At the HSE06 hybrid DFT level, Ga₂Si₂SnTe₃ (#160) shows a calculated smallest direct band-gap energy E_g,dir of 1.09 eV.
According to HSE06 hybrid DFT, N2S4O4 (P1) has a calculated smallest direct band-gap energy E_g,dir of 2.34 eV.
At the HSE06 hybrid DFT level, F₆HfRb₂ (#63) shows a calculated smallest direct band-gap energy E_g,dir of 9.07 eV.
According to HSE06 hybrid DFT, AlCaO₅Ta (#15) has a calculated smallest direct band-gap energy E_g,dir of 5.69 eV, a D_calc of 5.38 g/cm^3 and a decomposition energy (negative if stable) of -7 meV/atom.
According to rev-vdW-DF2, BiIS (#156) has a calculated smallest direct band-gap energy E_g,dir of 1.90 eV. Measurements on BiIS (Pnma) find a smallest direct gap of 1.63 eV (room-temperature photoluminescence peak).
According to r2SCAN+U, MnO₆Pa₂ (#15) has a calculated smallest direct band-gap energy E_g,dir of 2.75 eV.
According to r2SCAN meta-GGA, Ag₂LaO₄ (#88) has a calculated smallest direct band-gap energy E_g,dir of 0.39 eV.
According to HSE06 hybrid DFT, AcBa₂BiO₆ (#87) has a calculated smallest direct band-gap energy E_g,dir of 3.91 eV.
At the r2SCAN meta-GGA level, pyrite-type NiSe₂ shows a calculated smallest direct band-gap energy E_g,dir of 0.69 eV.
At the HSE06 hybrid DFT level, CoFeMgO₄ (#74) shows a calculated smallest direct band-gap energy E_g,dir of 2.10 eV, a D_calc of 4.68 g/cm^3 and a decomposition energy (negative if stable) of 70 meV/atom.
According to r2SCAN meta-GGA, Ag₂Na₂O₃ (#51) has a calculated smallest direct band-gap energy E_g,dir of 1.15 eV.
At the r2SCAN+rVV10 level, Cl₆CuZr (#5) shows a calculated smallest direct band-gap energy E_g,dir of 1.18 eV.
According to HSE06 hybrid DFT, Al₁₁Cs₁₆Lu₅O₃₂ (#1) has a calculated smallest direct band-gap energy E_g,dir of 5.34 eV, a D_calc of 5.30 g/cm^3 and a decomposition energy (negative if stable) of 21 meV/atom.
At the HSE06 hybrid DFT level, Be2As2O7 (Pm) shows a calculated smallest direct band-gap energy E_g,dir of 3.99 eV.
At the HSE06 hybrid DFT level, F₆TlY (#38) shows a calculated smallest direct band-gap energy E_g,dir of 4.49 eV and a D_calc of 7.05 g/cm^3.
At the DFT (PBE) level, CaK₄Te₃ (#140) shows a calculated smallest direct band-gap energy E_g,dir of 1.61 eV.
At the HSE06 hybrid DFT level, AgF₇Pb (#2) shows a calculated smallest direct band-gap energy E_g,dir of 3.40 eV and a D_calc of 4.73 g/cm^3.
At the r2SCAN+U level, Cl₃CuNi (#36) shows a calculated smallest direct band-gap energy E_g,dir of 1.21 eV.
According to HSEsol, AgAlTe2 (I-42d) has a calculated smallest direct band-gap energy E_g,dir of 2.09 eV, a calculated E_g (with SOC) of 1.89 eV, a D_calc of 5.43 g/cm^3 and a decomposition energy (negative if stable) of -61 meV/atom. When it is measured, the band gap is 2.27 eV (chalcopyrite, 300 K) and the band gap is 2.27 eV (300 K, room-temperature measurement quoted from Tell et al.).
According to HSE06 hybrid DFT, Pd₂S₃Se (#9) has a calculated smallest direct band-gap energy E_g,dir of 2.14 eV.
At the HSEsol level, BaAgSb (P63/mmc) shows a calculated smallest direct band-gap energy E_g,dir of 1.04 eV, a D_calc of 6.63 g/cm^3 and a decomposition energy (negative if stable) of -133 meV/atom.
According to DFT (PBE), Cs₄EuSe₆Si₂ (#5) has a calculated smallest direct band-gap energy E_g,dir of 0.57 eV.
According to HSE06 hybrid DFT, Ni₂O₄Si (#227) has a calculated smallest direct band-gap energy E_g,dir of 4.98 eV and a D_calc of 5.34 g/cm^3. In the lab, it shows a density of 5.351 g/cm³ (spinel, single crystal, 298 K).
At the HSE06 hybrid DFT level, In₂LiNaPo₄ (#82) shows a calculated smallest direct band-gap energy E_g,dir of 1.22 eV.
According to HSE06 hybrid DFT, BaBeC₃ (#129) has a calculated smallest direct band-gap energy E_g,dir of 0.66 eV.
According to HSE06 hybrid DFT, Br₆Cs₂NbV (#164) has a calculated smallest direct band-gap energy E_g,dir of 2.83 eV.
At the HSE06 hybrid DFT level, Br₇Ca₂Rb₃ (#139) shows a calculated smallest direct band-gap energy E_g,dir of 5.55 eV.
According to DFT (PBE), YbWO4 (I41/amd) has a calculated smallest direct band-gap energy E_g,dir of 0.14 eV.
According to HSE06 hybrid DFT, CaCl₃K (#148) has a calculated smallest direct band-gap energy E_g,dir of 6.99 eV.
According to r2SCAN+rVV10, AgAt₄CsFr₂ (#121) has a calculated smallest direct band-gap energy E_g,dir of 2.67 eV.
At the HSE06 hybrid DFT level, BeO₄S (#9) shows a calculated smallest direct band-gap energy E_g,dir of 8.89 eV and a D_calc of 2.39 g/cm^3. Experimentally, BeO4S (tetragonal, I-4) has a density of 2.443 g/cm³.
At the HSE06 hybrid DFT level, Rb2PtCl6 (Fm-3m) shows a calculated smallest direct band-gap energy E_g,dir of 3.16 eV.